{"formula": "pre-perovskite lead titanate", "case": "at 20 GPa", "xc": "GGA-PBEsol", "volume per atom [Å^3/atom]": 11.9, "observed": "PbTiO3 (I4/m) at ambient pressure: volume = 14.65 Å³/atom (293 K, diffraction)"}
{"formula": "BaBiCuTe2Se", "sg": "Cmc21", "xc": "r²SCAN", "volume per atom [Å^3/atom]": 30.9}
{"formula": "cubic cadmium selenide", "sg": "#216", "xc": "MACE-MPA-0+D3(BJ) (machine-learned potential)", "volume per atom [Å^3/atom]": 28.9, "observed": "CdSe (P63mc): volume = 28.05 Å³/atom (diffraction)"}
{"formula": "tungsten disulfide (WS2)", "sg": "#187", "case": "at 1.5 GPa", "xc": "HSE06+D3", "volume per atom [Å^3/atom]": 18.7, "observed": "WS2 (R3m) at ambient pressure: volume = 17.74 Å³/atom (diffraction)"}
{"formula": "Ta2Pt2SiGe", "sg": "#6", "xc": "r2SCAN+rVV10", "volume per atom [Å^3/atom]": 15.7}
{"formula": "HfFe4Zr", "sg": "#216", "case": "under uniaxial strain of +2% in the [001] direction", "xc": "GGA-PBEsol", "volume per atom [Å^3/atom]": 13.7}
{"formula": "Ni7Mg", "sg": "#225", "xc": "EAM (force field)", "volume per atom [Å^3/atom]": 12.7}
{"formula": "rubidium lithium molybdate (RbLiMoO4)", "sg": "#159", "case": "+0.5% biaxial strain parallel to (0001)", "xc": "r²SCAN", "volume per atom [Å^3/atom]": 18.1}
{"formula": "Ta3NbW2Co2", "sg": "#25", "xc": "HSE", "remark": "doubtful: a missing or small moment may come from starting with too little spin, or none", "volume per atom [Å^3/atom]": 15.5}
{"formula": "CoPd3", "sg": "#65", "xc": "r²SCAN", "volume per atom [Å^3/atom]": 14.2}
{"formula": "Sc2Bi2TeSe", "sg": "#99", "case": "+1% biaxial strain parallel to (100)", "xc": "HSE03", "volume per atom [Å^3/atom]": 26.3}
{"formula": "CaCoPdGe2", "sg": "#119", "xc": "GGA-PBEsol", "volume per atom [Å^3/atom]": 17.0}
{"formula": "SnGe5Pb2", "sg": "#25", "xc": "PET-OMat-S (machine-learned potential)", "volume per atom [Å^3/atom]": 30.0}
{"formula": "SiSSe", "sg": "#46", "xc": "PBEsol+D3", "volume per atom [Å^3/atom]": 24.7}
{"formula": "CoCuO4", "sg": "Cmmm", "xc": "r²SCAN", "volume per atom [Å^3/atom]": 9.2}
{"formula": "niobium (Nb)", "case": "-0.8% biaxial strain parallel to (110)", "xc": "r²SCAN", "volume per atom [Å^3/atom]": 17.9, "observed": "unstrained Nb (Im-3m): volume = 17.98 Å³/atom (diffraction)"}
{"formula": "Sc2FeCo3", "sg": "#166", "case": "-0.8% biaxial strain parallel to (0001)", "xc": "GGA-PBEsol", "volume per atom [Å^3/atom]": 12.9}
{"formula": "GeSi7", "sg": "Cm", "xc": "GFN1-xTB (tight binding)", "volume per atom [Å^3/atom]": 22.3}
{"formula": "GaAlSe3", "sg": "#36", "case": "+2.4% biaxial strain parallel to (010)", "xc": "r2SCAN+D3(BJ)", "volume per atom [Å^3/atom]": 23.5}
{"formula": "Ag7Cu", "sg": "#139", "xc": "r²SCAN", "volume per atom [Å^3/atom]": 16.6}
{"formula": "MgPb4SSe4", "sg": "#87", "case": "+1% biaxial strain parallel to (001)", "xc": "HSE", "volume per atom [Å^3/atom]": 27.7}
{"formula": "Zr2Pt2GaAl", "sg": "#187", "xc": "GGA-PBEsol", "volume per atom [Å^3/atom]": 16.8}
{"formula": "CaMg2S3", "sg": "C2/m", "xc": "PET-OMAD-S (machine-learned potential)", "volume per atom [Å^3/atom]": 19.0}
{"formula": "RuNiCu5Al", "sg": "#25", "case": "at 2 GPa", "xc": "MACE-MPA-0 (machine-learned potential)", "volume per atom [Å^3/atom]": 12.2}
{"formula": "Ba4HfSn2RuO12", "sg": "R-3m", "xc": "r²SCAN", "volume per atom [Å^3/atom]": 14.9}
{"formula": "Ni3Co4Pt3", "sg": "#156", "xc": "vdW-DF2", "volume per atom [Å^3/atom]": 13.8}
{"formula": "KCd2Hg2As3", "sg": "#166", "xc": "r²SCAN", "volume per atom [Å^3/atom]": 27.1}
{"formula": "NbNi5", "sg": "#12", "xc": "MACE-MPA-0 (machine-learned potential)", "volume per atom [Å^3/atom]": 12.0}
{"formula": "Mg2La3AlO8", "sg": "#38", "xc": "r²SCAN", "volume per atom [Å^3/atom]": 12.9}
{"formula": "BaAl4O7", "sg": "#15", "xc": "GGA-PBEsol", "volume per atom [Å^3/atom]": 13.8}
{"formula": "Sr2Pt4AgSb3", "sg": "#115", "xc": "OFR2", "volume per atom [Å^3/atom]": 22.4}
{"formula": "Ba2IrCuO6", "sg": "#225", "xc": "r²SCAN", "volume per atom [Å^3/atom]": 13.2}